tetragonal LaHg₃Al [I4mm, no. 107] / DFT (PBEsol) / lowest zone-centre optic mode frequency (negative when imaginary): 33.92 cm⁻¹
Pt4S2Se5Te [P3m1], +0.5% biaxial strain in the (0001) plane / r2SCAN+rVV10 / D(E) averaged from about 0.4 eV below to about 0.4 eV above EF: 0.256 states/eV per atom
GaAl4AsSb4 [R3m], -1.5% biaxial strain in the (0001) plane / HISS / calculated band gap: 0.83 eV
Cu2CdGeTe4 [I-42m], -0.8% uniaxial strain along [001] / DFT (PBEsol) / energy relative to the unstrained structure: 0.202 meV per atom / σ_uniaxial (tensile > 0): -0.287 GPa
Te2Se [R3m], +2.4% biaxial strain in the (0001) plane / GW (G0W0 from HSE06) / calculated smallest direct gap: 0.871 eV
tetragonal SnGe₃Pb₆ [I4̄m2, no. 119] / r2SCAN meta-GGA / D(E) averaged from about 0.2 eV below to about 0.2 eV above EF: 0.210 states/eV per atom
tetragonal BaSr₃Ni₄Si₄ [I4mm, no. 107] / r2SCAN meta-GGA / unit-cell edge length a: 5.691 angstrom / unit-cell edge length c: 18.13 angstrom / density ρ: 4.226 g/cm3 / mean nearest-neighbour distance: 2.598 angstrom / min. Ni–1NN distance: 2.269 angstrom / longest Ni–X distance (X = first-shell neighbor): 2.285 angstrom
tetragonal Cu₂GaBTe₄ [I4̄, no. 82] / PBEsol+D3(BJ) / formation energy per atom: 0.02 eV/atom
hexagonal TiRhAl₂ [P6̄m2, no. 187] / DFT-LDA / atomic volume: 14.7 Å³/atom
tetragonal Ta₅Mn [P4/mmm, no. 123] / SevenNet-l3i5 (machine-learned potential) / incompressibility: 214 GPa
AgAlSe2 [P-4m2] / PET-OMAD-S (machine-learned potential) / isotropic average of the lattice thermal conductivity tensor at 300 K: 1.760 W/(m·K) / lattice thermal conductivity perpendicular to the c axis at 300 K: 2.047 W/(m·K) / c-axis component of the lattice thermal conductivity tensor at 300 K: 1.186 W/(m·K) / isotopically pure lattice thermal conductivity κ_pure at 300 K, averaged over x, y and z: 1.770 W/(m·K)
rhombohedral AgSbTe₂ (silver antimony telluride) [R3̄m, no. 166] / DFT (PBEsol) / density ρ: 7.465 g/cm3 / mean nearest-neighbour distance: 2.967 angstrom / unit-cell edge length a: 4.282 angstrom / unit-cell edge length c: 20.37 angstrom / average distance from the Sb site to its 6 nearest neighbors: 3.069 angstrom [expt.: a = 4.295, c = 21.073 Å (neutron powder diffraction); AgSbTe2 (Fm-3m): density = 7.12 g/cm³ (X-ray density)]
orthorhombic Ba₂MgInZn₂Ga₄ [C222, no. 21], -1.5% equibiaxial strain in (001) / r2SCAN meta-GGA / longest Ba–X distance (X = first-shell neighbor): 3.606 angstrom / lattice strain perpendicular to the (001) planes: 1.022 %
trigonal Ta₂W₃Ti₄ [P3̄m1, no. 164] / PBEsol+DMFT / calculated band gap: 0.00 eV
cubic Au₂SnIn [Fm3̄m, no. 225] / PET-OMat-S (machine-learned potential) / lowest zone-centre optic mode frequency (negative when imaginary): 48.78 cm⁻¹
tetragonal MgCdZn₂Se₄ [P4̄2m, no. 111] / r2SCAN meta-GGA / density ρ: 4.833 g/cm3 / mean nearest-neighbour distance: 2.504 angstrom / unit-cell edge length a: 5.823 angstrom / unit-cell edge length c: 5.911 angstrom / average distance from the Se site to its 4 nearest neighbors: 2.536 angstrom
orthorhombic TaZrMo₂P₄ [Pmm2, no. 25] / r2SCAN+SOC / atomic volume: 15.7 Å³/atom
trigonal Ga₅AlN₂P₄ [P3m1, no. 156] / DFT (PBEsol) / lowest zone-centre optic mode frequency (negative when imaginary): 49.47 cm⁻¹
wurtzite CdTe [P63mc], +2% biaxial strain in the (11-20) plane / r2SCAN meta-GGA (remark: without LO-TO splitting) / maximum zone-center phonon frequency (no LO-TO splitting): 134 cm⁻¹ [expt.: unstrained CdTe (F-43m): highest zone-centre phonon = 141 cm⁻¹ (Raman scattering)]
monoclinic Zn₄SeS₂Te [Cm, no. 8] / PET-MAD-S 1.6 (machine-learned potential) / formation energy per atom: -0.82 eV/atom
trigonal Al₃NPSb [P3m1, no. 156], with the lattice vectors of Ga₃NPSb / r2SCAN meta-GGA / orientationally averaged unscreened plasma frequency: 2.379 eV / Drude ħω_p (ab-plane component): 2.708 eV / ρ0λ averaged over transport directions: 52.46 10⁻¹⁶ Ω m² / basal-plane ρλ: 42.29 10⁻¹⁶ Ω m² / c-axis resistivity–mean free path product: 101.1 10⁻¹⁶ Ω m²
trigonal Zr₃V₃C₂N₄ [P3m1, no. 156] / r2SCAN meta-GGA / atomic volume: 10.6 Å³/atom
tetragonal ZnInGaTe₄ [I4̄, no. 82] / PET-OMAD-S (machine-learned potential) / atomic volume: 31.1 Å³/atom
BaAlAu2Ga [I-4m2] / r2SCAN meta-GGA / density ρ: 8.970 g/cm3 / mean nearest-neighbour distance: 2.796 angstrom / unit-cell edge length a: 4.509 angstrom / unit-cell edge length c: 11.44 angstrom / average distance from the Al site to its 4 nearest neighbors: 2.609 angstrom